First-principles data

Formula & Space group & System & Method & Calculated band gap [eV] & measured \\
\hline
AsGa4AlN6 & P3m1 & - & DFT-r2SCAN & 0.27 & - \\
AlH3 & R-3c & -2.25% biaxial strain in the (10-10) plane & GW (G₀W₀@PBE) & 4.80 & unstrained AlH3 (R-3c): optical gap = 3.72 eV (powder, UV-vis diffuse reflectance absorption edge) \\
YAlSi2O7 & C2 & - & DFT-r2SCAN & 5.62 & - \\
Sn2PbSi & R3m & - & DFT-PBE & 0.00 & - \\
Cd$_3$Pb$_2$SiCl$_{18}$ & - & 2D sheet & HSE06@PBE & 2.71 & - \\
KCuMoN2 & P-4m2 & -1% uniaxial strain along [100] & vdW-DF2 & 0.00 & - \\
MgZnO2 & P3m1 & -1% biaxial strain in the (0001) plane & PBE+D3 & 1.80 & Mg0.5Zn0.5O (alloy): band gap = 4.5 eV (film, metastable solid solution) \\
SrHfZn2 & P4/mmm & +1% uniaxial strain along [001] & DFT-r2SCAN & 0.00 & - \\